crystal, symmetry, case, functional, remark, result, measured
Cs3P7, "P41, #76", -, hybrid DFT (HSE06), -, enthalpy of formation -0.50 eV/atom, -
Rb2Eu2OTe2, I4/mmm, -, hybrid DFT (HSE06), -, calculated VBM–CBM gap 1.76 eV, -
Gd4C2SeF2, "R-3m, #166", -, DFT (r2SCAN), -, site magnetic moment (max.) 6.95 μB; Js 0.00 T; energy advantage of parallel spin alignment over the best alternative arrangement -2 meV per magnetic atom, -
Zn3BeS4, I-42m, -, r²SCAN+rVV10, -, mean atomic volume 18.0 Å³/atom, -
Rb3Na2Gd5O10, P-1, -, hybrid DFT (HSE06), -, calculated Eg^dir 4.92 eV, -
CsK2Ag3P2, R-3m, -, DFT (r2SCAN), -, enthalpy of formation -0.43 eV/atom, -
MnPtBe2, "F-43m, #216", -, DFT (r2SCAN), -, site magnetic moment (max.) 3.41 μB; Js 0.86 T; spin polarization ratio at the Fermi energy (absolute value) 21 %; energy advantage of parallel spin alignment over the best alternative arrangement 44 meV per magnetic atom, -
Bi(OH)F2, "P1, #1", -, r²SCAN+rVV10, -, mean atomic volume 12.1 Å³/atom, -
TaVI6, "P-31m, #162", -, r²SCAN+rVV10, the magnetic order is undecided, total magnetic moment per atom 0.00 μB per atom, -
LaRh3Si2, "P6/mmm, #191", -, DFT (r2SCAN), -, mean atomic volume 16.6 Å³/atom, -
V2BrCl7, "Pm, #6", -, r²SCAN+U+rVV10, the magnetic order is undecided, site magnetic moment (max.) 1.08 μB; Js 0.10 T; energy advantage of parallel spin alignment over the best alternative arrangement 0.0 meV per magnetic atom, -
MnCuP, "P4222, #93", -, hybrid DFT (HSE06), -, mean atomic volume 15.5 Å³/atom, -
Li3V2O5, "Fddd, #70", -, r²SCAN+U, -, total magnetic moment per atom 0.00 μB per atom, -
Ti6InPb, "P4/mmm, #123", -, DFT (r2SCAN), -, enthalpy of formation -0.15 eV/atom, -
K2Mn4S5, "C2/m, #12", -, DFT (r2SCAN), -, mean atomic volume 24.8 Å³/atom, -
Zr3Pt4Sb4, "P-43m, #215", -, DFT (r2SCAN), -, enthalpy of formation -0.99 eV/atom, -
Pd2TeO6, P312, -, DFT (r2SCAN), -, calculated Eg^dir 0.95 eV, -
Mg3CdTe4, P-43m, -, r²SCAN+rVV10, -, mean atomic volume 33.7 Å³/atom, -
Ag2PdCl6, "R-3, #148", -, DD-r²SCANH with spin-orbit coupling, -, "DD-r²SCANH direct–fundamental gap difference Eg,dir − Eg 0.18 eV", -
Hf2NbO6Br, "Ama2, #40", -, r²SCAN+rVV10, -, enthalpy of formation -3.19 eV/atom, -
orthorhombic NaOH, -, compare: structure, RPBE against the same structure, -, RPBE energy above the lower-energy polymorph in the attempt's report -24 meV/atom, -
SrYb3F8, "Pm-3m, #221", -, hybrid DFT (HSE06), -, calculated Eg^dir 2.06 eV; D_calc 6.92 g/cm^3; formation energy with respect to competing phases 2 meV/atom, -
CaCdO2, P63/mmc, -, r²SCANh, -, calculated VBM–CBM gap 2.82 eV, "Cd0.5Ca0.5O (alloy, Fm-3m): optical gap = 2.83 eV"
rhombohedral YOCl, -, -, DFT (r2SCAN), -, mean atomic volume 19.9 Å³/atom, YOCl (P4/nmm): volume = 16.75 Å³/atom (diffraction)